Computed values

[r2SCAN+D3(BJ)] In3AlGa2Se3Te3, sheet (remark: doubtful): CBM depth below vacuum = 4.2 eV
[DFT-r2SCAN] LiGaO2 (I41/amd), (001) surface, 4.3 Å film: CBM depth below vacuum = 4.5 eV
[PW91] NaGaO2 (sodium gallate), sheet (remark: doubtful): CBM depth below vacuum = 1.3 eV
[rVV10] SnGeSSe (Pm, no. 6), sheet, 4 layers (remark: doubtful): CBM depth below vacuum = 4.4 eV
[WC] AuScO2 (P63/mmc, no. 194), (10-10) facet, 13.9 Å film: CBM depth below vacuum = 3.3 eV
[PBE+D3] PbSn3O8 (Cmmm, no. 65), (100) facet, 6.8 Å film: CBM depth below vacuum = 6.5 eV
[AM05] tetragonal silver gallium sulfide, (110) facet, 5.9 Å film: CBM depth below vacuum = 4.2 eV
[DFT-r2SCAN] wurtzite aluminum arsenide (P63mc, no. 186), (11-20) facet, 16.0 Å film: CBM depth below vacuum = 3.8 eV; vs experiment: AlAs (F-43m): electron affinity 3.5 eV (approximate value)
[DFT-r2SCAN] NbMoReS6, neutral S vacancy (next to 2 Nb and 1 Re) in a sheet, 27-atom cell (remark: doubtful): CBM depth below vacuum = 4.9 eV
[optB88-vdW] MgZn2S3 (Cm, no. 8), (010) facet, 11.5 Å film: CBM depth below vacuum = 3.5 eV
[DFT-PBEsol] rock-salt CsCl (Fm-3m), (001) surface, 3.5 Å film: CBM depth below vacuum = 1.2 eV
[r2SCAN+D3(BJ)] InTe (P-6m2), sheet, 2 layers: CBM depth below vacuum = 3.9 eV
[DFT-HSE06] ordered Cd0.8Zn0.2Te (Imm2, no. 44), (100) facet, 9.2 Å film: CBM depth below vacuum = 3.6 eV
[DFT-PBEsol] In2GaAlSb4 (P3m1, no. 156), (11-20) facet, 6.7 Å film: CBM depth below vacuum = 4.4 eV
[DFT (LDA)] PbSn3O4 (Amm2, no. 38), sheet, 1 layer (remark: doubtful): CBM depth below vacuum = 2.8 eV
[DFT-PBEsol] CsHF2, (100) film, about 9 Å thick (on the ordered crystal's own axes), with Cl for the outermost F: CBM depth below vacuum = 2.0 eV
[HSE06@PBE] tetragonal GeS2 (I-42d), (110) surface, 9.8 Å film: CBM depth below vacuum = 4.3 eV
[PW91] Al2NP (R3m, no. 160), (11-20) facet, 5.2 Å film: CBM depth below vacuum = 4.3 eV
[DFT-PBE] Mg3Zn2O5 (C2/m), (100) surface, 17.5 Å film: CBM depth below vacuum = 3.9 eV
[DFT-PBEsol] SnGeSTe (R3m), (11-20) surface, 8.3 Å film: CBM depth below vacuum = 4.1 eV
[DFT-HSE06] MgScAlO4 (R3m, no. 160), (11-20) facet, 4.9 Å film: CBM depth below vacuum = 1.7 eV
[DFT (LDA)] sphalerite zinc selenide, (110) facet, 14.2 Å film: CBM depth below vacuum = 4.5 eV; vs experiment: electron affinity 4.12 eV ((110) face, photoemission ionisation energy minus band gap)
[WC] ordered Ge0.75Sn0.25 (C2/m, no. 12), (110) facet, 4.0 Å film, hydrogen-capped: CBM depth below vacuum = 3.0 eV
[SCAN] AgReO4 (silver perrhenate) (I41/a, no. 88), (001) facet, 11.3 Å film: CBM depth below vacuum = 5.2 eV